When NbS₂Br₂ (C2/m) is calculated with PBE+D3(BJ), the theoretical density is 4.407 g/cm3, the average nearest-neighbor distance is 2.395 angstrom, the unit cell dimension a is 6.544 angstrom, the lattice parameter b is 11.33 angstrom, the c-axis lattice parameter is 6.864 angstrom and the angle β between the conventional lattice vectors a and c is 110.2 degrees. When Ga₆Te₄SeS (Cm) is calculated with r²SCAN+D3(BJ), the theoretical density is 5.044 g/cm3, the average nearest-neighbor distance is 2.484 angstrom, the unit cell dimension a is 17.62 angstrom, the lattice parameter b is 3.956 angstrom, the c-axis lattice parameter is 10.22 angstrom and the angle β between the conventional lattice vectors a and c is 106.0 degrees. We ran PBE on AlInPAs (Cm) and found that its theoretical density is 4.160 g/cm3, its average nearest-neighbor distance is 2.464 angstrom, its unit cell dimension a is 7.143 angstrom, its lattice parameter b is 12.38 angstrom, its c-axis lattice parameter is 7.101 angstrom and its angle β between the conventional lattice vectors a and c is 109.2 degrees. We ran r2SCAN on Sn₃GaZr₅ (P6₃/mcm) and found that its theoretical density is 7.587 g/cm3, its average nearest-neighbor distance is 2.866 angstrom, its unit cell dimension a is 8.695 angstrom, its c-axis lattice parameter is 5.897 angstrom and its avg. distance from Ga to its 8 NNs is 2.786 angstrom. Experimentally, it has a = 8.66, c = 5.879 Å (diffraction). We ran PBEsol on K2AgAuO4 (P-1) and found that its theoretical density is 5.977 g/cm3, its average nearest-neighbor distance is 2.145 angstrom, its unit cell dimension a is 3.868 angstrom, its lattice parameter b is 5.571 angstrom, its c-axis lattice parameter is 5.846 angstrom and its avg. distance from Ag to its 4 NNs is 2.029 angstrom. When Hf₂CN (P4/mmm) is calculated with LDA, the theoretical density is 13.76 g/cm3, the average nearest-neighbor distance is 2.260 angstrom, the avg. distance from N to its 6 NNs is 2.261 angstrom and the avg. distance from C to its 6 NNs is 2.261 angstrom. When Al₂SbBi (I-42d) is calculated with PBE, the theoretical density is 5.040 g/cm3, the average nearest-neighbor distance is 2.724 angstrom, the unit cell dimension a is 6.331 angstrom, the c-axis lattice parameter is 12.65 angstrom and the avg. distance from Al to its 4 NNs is 2.741 angstrom. When In₅Ta₂Hf₄ (C2/c) is calculated with PBE, the theoretical density is 11.43 g/cm3, the average nearest-neighbor distance is 2.937 angstrom, the unit cell dimension a is 9.670 angstrom, the lattice parameter b is 16.92 angstrom, the c-axis lattice parameter is 5.857 angstrom and the angle β between the conventional lattice vectors a and c is 90.38 degrees. When Ga4Al3InO12 (R3) is calculated with PBE, the theoretical density is 5.594 g/cm3, the average nearest-neighbor distance is 1.922 angstrom, the unit cell dimension a is 5.030 angstrom, the c-axis lattice parameter is 27.10 angstrom, the avg. distance from Al to its 6 NNs is 1.955 angstrom and the avg. distance from In to its 6 NNs is 2.159 angstrom. When Li4Ca4SbPAs2 (Fmm2) is calculated with PBE, the theoretical density is 3.013 g/cm3, the average nearest-neighbor distance is 2.701 angstrom, the unit cell dimension a is 8.291 angstrom, the lattice parameter b is 8.669 angstrom, the c-axis lattice parameter is 15.05 angstrom and the avg. distance from P to its 3 NNs is 2.406 angstrom. When BiK₆SbS₈ (Cm) is calculated with PBE, the theoretical density is 2.763 g/cm3, the average nearest-neighbor distance is 2.721 angstrom, the unit cell dimension a is 11.55 angstrom, the lattice parameter b is 10.90 angstrom, the c-axis lattice parameter is 7.844 angstrom and the angle β between the conventional lattice vectors a and c is 90.15 degrees. When AlGa₂InP₂As₂ (Pm) is calculated with PBE, the theoretical density is 4.351 g/cm3, the average nearest-neighbor distance is 2.445 angstrom, the unit cell dimension a is 6.636 angstrom, the lattice parameter b is 4.030 angstrom, the c-axis lattice parameter is 7.036 angstrom and the angle β between the conventional lattice vectors a and c is 90.19 degrees.